DFT results

Compound & Symmetry & System & Method & Remark & Result & measured \\
\hline
MoGaO3 (molybdenum gallium oxide) & C2/c & (001) surface plane, thickness t = 7.8 Å & hybrid DFT (HSE06) & not the ground state; doubtful & ionization energy 4.54 eV & - \\
Sc2TiN3 (scandium titanium nitride) & I4/mmm & - & HISS & - & density of states within about 0.4 eV of the Fermi level 0.177 states/eV per atom & - \\
Sn4GeS4Se & Cm & neutral S vacancy (site 2 of 4), 30-atom cell & DFT (PBEsol) & - & mean outward shift of the defect site's first shell of neighbours -0.139 Å; largest shift of a host atom 0.302 Å & - \\
Ti2RhC (titanium rhodium carbide) & R-3m & (11-20) surface plane, thickness t = 5.9 Å & HSE12 & - & work function 3.38 eV & - \\
Cd2P3I & C2/c & Te at the I position (Te_I), 1 of 6 replaced & hybrid DFT (HSE06) & doubtful: it includes the strain energy of another functional's geometry & substitution energy 1.55 eV & - \\
BaSr2Sc2O6 & I4/mmm & Bi substituting for Sr, 1 in 6 & DFT (LDA) & doubtful: it includes the strain energy of another functional's geometry & substitution energy 5.51 eV & - \\
LaAt3 & Cmcm & - & r2SCAN+D4 & - & hole mass (harmonic mean over directions) 0.468 m_e & - \\
Nb-V-Mo compound Nb2VMo & F-43m & (110) surface plane, thickness t = 6.7 Å & DFT (r2SCAN) & - & mean distance to the nearest neighbour 2.691 Å; distance between the film's outermost nuclei 4.601 Å; shortest distance between two atoms 2.642 Å & - \\
Sn5S6Se4 & P3m1 & neutral missing S atom (v_S) (site 5 of 6), supercell size: 45 atoms & r2SCAN+D3(BJ) & - & mean outward shift of the defect site's first shell of neighbours 0.095 Å; largest shift of a host atom 0.620 Å & - \\
NiSrSiN & P4/nmm & - & hybrid DFT (HSE06) & - & calculated band gap 0.00 eV & - \\
Ba2BiNbO6 & C2/m & (010) surface, 9.0 Å film & DFT (r2SCAN) & - & ionization energy 4.34 eV & - \\
ZrTiI4 (zirconium titanium iodide) & - & neutral missing I atom (v_I) (site 2 of 4) in a sheet, supercell size: 36 atoms & DFT (r2SCAN) & - & net spin moment of the cell 1 μB; largest spin moment on one atom 1.099 μB & - \\
TiMn2Sb (titanium manganese antimonide) & Fm-3m & (110) surface plane, thickness t = 4.2 Å & DFT (PBEsol) & doubtful & surface energy 1.72 J/m² & - \\
Sr-Pd-In-Sn compound Sr2PdIn2Sn4 & I4/mmm & Ba at the Sr position (Ba_Sr), 1 of 8 replaced & r2SCAN+SOC & - & substitution energy -0.24 eV & - \\
Rb2LiCoCl6 (rubidium lithium cobalt chloride) & P-3m1 & (11-20) surface plane, thickness t = 10.3 Å & hybrid DFT (HSE06) & - & mean distance to the nearest neighbour 2.472 Å; distance between the film's outermost nuclei 10.07 Å; shortest distance between two atoms 2.236 Å & - \\
Ga2TeSe & P63mc & sheet, 2 layers & HLE16 & - & hole mass (harmonic mean over directions) 3.080 m_e & - \\
AuTlS2 (gold thallium sulfide) & P4/mbm & Si at the Tl position (Si_Tl), 1 of 8 replaced & DFT (LDA) & doubtful: it includes the strain energy of another functional's geometry & substitution energy 2.13 eV & - \\
Sc2ZrO & Cmmm & (100) surface, 9.5 Å film & DFT (PBEsol) & - & density of states within about 0.2 eV of the Fermi level 1.105 states/eV per atom & - \\
Ni6In2SnSb (nickel indium tin antimonide) & Pmm2 & neutral missing Ni atom (v_Ni) (next to 2 In, 6 Ni, 2 Sb and 1 Sn), relative to the pure elements, supercell of 30 atoms & DFT (PBEsol) & - & formation energy -0.37 eV & - \\
V-Mo-Au compound V2MoAu & P4/nmm & (101) surface plane, thickness t = 9.0 Å & BEEF-vdW & - & work function 4.39 eV & - \\
Ir-Cu compound IrCu2 & P-3m1 & - & PET-OMat-S (machine-learned potential) & without LO-TO splitting & highest zone-center phonon 239 cm⁻¹ & - \\
In8As7Sb & R3 & P at the As position (P_As) (site 3 of 3), 1 of 14 replaced & HSE12 & doubtful: the k-points may have missed a band edge, or a crossing of bands & calculated gap between filled and empty levels 0.044 eV & - \\
Fe-Al compound FeAl6 & Cmcm & Zr at the Al position (Zr_Al) (site 2 of 3), 1 of 24 replaced & MS-B86bl & - & density of states within about 0.4 eV of the Fermi level 0.353 states/eV per atom & - \\
GeI2 (germanium diiodide) & P63mc & 2D slab, 1 layer thick & HSEsol & - & ionization energy 6.33 eV & - \\
SrGaSi (strontium gallium silicide) & I41md & Ba at the Sr position (Ba_Sr), 1 of 10 replaced & OFR2 & - & density of states within about 0.4 eV of the Fermi level 0.431 states/eV per atom & - \\
V-Mo compound VMo2 & P21/m & (001) surface plane, thickness t = 14.9 Å & DFT (PBEsol) & - & surface energy 3.14 J/m² & - \\
Nb2GaC MAX phase & P63/mmc & S substituting for C, 1 in 8 & TM & doubtful: it includes the strain energy of another functional's geometry & substitution energy 1.51 eV & - \\
FeGa & R-3m & - & DFT (r2SCAN) & - & lattice constant a 12.47 Å; lattice constant c 7.696 Å & a = 12.437, c = 7.764 Å (diffraction) \\
Mg4SeTe3 & Amm2 & - & DFT (r2SCAN) & - & calculated band gap 2.50 eV & - \\
Nb-W-Mo compound NbWMo2 & F-43m & (110) surface plane, thickness t = 9.0 Å & r2SCAN+SOC & doubtful & density of states within about 0.2 eV of the Fermi level 0.688 states/eV per atom & - \\
Ta2CrB2 (tantalum chromium boride) & P4/mbm & Ga at the B position (Ga_B), 1 of 12 replaced & DFT (r2SCAN) & - & lattice constant a 5.973 Å; lattice constant c 3.255 Å; mean distance from the doped site to its nearest neighbour 2.075 Å; change in volume per atom 2.949 % & - \\
Ta2WMoS8 & P-6m2 & - & DFT (LDA) & - & density of states within about 0.4 eV of the Fermi level 0.342 states/eV per atom & - \\